{"formula": "AuSbS₂", "sg": "P-1", "case": "Cd at the Sb position, 1 in 8", "xc": "DFT (PBEsol)", "a [Å]": 4.072, "lattice parameter b [Å]": 9.397, "length of lattice vector c [Å]": 10.94, "mean dopant-site bond length (CN = 3) [Å]": 2.573, "change in average atomic volume [%]": -0.377}
{"formula": "ScHI2", "sg": "R3m", "xc": "optB86b-vdW", "remark": "doubtful", "average electron effective mass [mₑ]": 1.02}
{"formula": "NaLiPdZnO4", "sg": "P2/m", "xc": "vdW-DF", "computed band gap [eV]": 0.00}
{"formula": "HfNbN₂", "sg": "P-6m2", "case": "neutral Nb on the Hf site (site 1 of 2), 48-atom cell, from the pure elements", "xc": "DFT (PBEsol)", "formation enthalpy [eV]": 0.98}
{"formula": "VS", "sg": "Pnma", "xc": "DFT (r2SCAN)", "a [Å]": 5.839, "lattice parameter b [Å]": 3.214, "length of lattice vector c [Å]": 5.760, "mass density [g/cm3]": 5.101, "nearest-neighbor distance averaged over all atoms [Å]": 2.320, "shortest nearest-neighbor distance [Å]": 2.320, "experiment": "a = 5.854, b = 3.31, c = 5.825 Å (diffraction, on the paper's own axes); VS (hexagonal, P63/mmc): density 4.89 g/cm³ (theoretical density)"}
{"formula": "Rh4CoNi5", "sg": "C2/m", "case": "(100) surface, 12.8 Å film", "xc": "DFT (r2SCAN)", "net magnetic moment μ [μ_B/atom]": 1.07}
{"formula": "Mn₃Fe₃Ge₂", "sg": "P-6m2", "case": "neutral interstitial B atom, 24-atom cell", "xc": "DFT-LDA", "DOS near EF (about ±0.4 eV) [states/eV per atom]": 0.915, "spin polarization near EF [%]": -23.23, "total spin moment ms of the cell [Bohr magnetons]": 43.4, "highest spin magnetic moment among all atomic sites [Bohr magnetons]": 2.857}
{"formula": "CoAl₆Si₂", "sg": "P-62m", "xc": "DFT (r2SCAN)", "DOS near EF (about ±0.4 eV) [states/eV per atom]": 0.220}
{"formula": "Sc3NiAl3Si2", "sg": "P-62m", "case": "(10-10) surface, 17.0 Å film", "xc": "hybrid DFT (HSE06)", "remark": "doubtful: it includes the strain energy of another functional's geometry", "specific surface energy [J/m2]": 1.40}
{"formula": "antiperovskite La₃InO", "sg": "Pm-3m", "case": "Cd at the In position, 1 in 8", "xc": "r2SCAN+SOC", "DOS near EF (about ±0.4 eV) [states/eV per atom]": 0.641}
{"formula": "Mg₃PtPd", "sg": "Cmcm", "case": "(110) surface, 8.8 Å film", "xc": "DFT (PBEsol)", "specific surface energy [J/m2]": 1.25}
{"formula": "Fe2Co3Ga", "sg": "P-3m1", "case": "(10-10) surface, 10.3 Å film", "xc": "r2SCAN+rVV10", "remark": "doubtful: it includes the strain energy of another functional's geometry", "specific surface energy [J/m2]": 2.97}
{"formula": "ZnMoO₄", "sg": "P2/c", "case": "(110) surface, 10.8 Å film", "xc": "hybrid DFT (HSE06)", "E_vac − E_CBM [eV]": 5.25}
{"formula": "CaNbPd₆", "sg": "P4/mmm", "case": "La at the Ca position, 1 in 4", "xc": "rev-vdW-DF2", "DOS near EF (about ±0.4 eV) [states/eV per atom]": 0.299}
{"formula": "Zn₂HfO₄", "sg": "Pbam", "xc": "DFT (PBEsol)", "E_form [eV/atom]": -2.33}
{"formula": "chalcopyrite Ga₀.₅Al₀.₅As", "sg": "I-42d", "case": "(110) surface, 6.0 Å film", "xc": "mBEEF", "computed band gap [eV]": 0.68}
{"formula": "CaPdMnGe₂", "sg": "I-4m2", "xc": "SevenNet-0 (machine-learned potential)", "lowest q = 0 optical phonon frequency ν_opt (minus sign if imaginary) [1/cm]": 50.32}
{"formula": "HfCrAl4", "sg": "Pmma", "case": "Sc substituting for Hf, 25% Sc", "xc": "hybrid DFT (HSE06)", "DOS near EF (about ±0.4 eV) [states/eV per atom]": 0.385, "spin polarization near EF [%]": -20.10, "total spin moment ms of the cell [Bohr magnetons]": 9.508, "highest spin magnetic moment among all atomic sites [Bohr magnetons]": 3.104}
{"formula": "RhSnTe", "sg": "P21/c", "xc": "r2SCAN+rVV10", "remark": "doubtful: the gap is so narrow that the bands may be inverted", "harmonic mean of the directional hole effective masses [mₑ]": 0.250}
{"formula": "Sc4Ru7Ge6", "sg": "Im-3m", "case": "Ir substituting for Ru (6-fold site), 1 in 14", "xc": "DFT (PBEsol)", "DOS near EF (about ±0.4 eV) [states/eV per atom]": 0.717}
{"formula": "Mg₃FeO₄", "sg": "Pm-3m", "xc": "mBEEF", "E_form [eV/atom]": -2.51}
{"formula": "ordered RhAs₀.₅Sb₀.₅", "sg": "P2₁/c", "case": "(001) surface, 14.4 Å film", "xc": "r2SCAN+SOC", "computed band gap [eV]": 0.00}
{"formula": "SbScO₃", "sg": "R3m", "xc": "Hartree-Fock", "computed band gap [eV]": 11.58}
{"formula": "Hf₃Si₂", "sg": "P4/mbm", "case": "Nb at the Hf position (6-fold site), 4.17% Nb", "xc": "DFT (r2SCAN)", "DOS near EF (about ±0.4 eV) [states/eV per atom]": 0.604}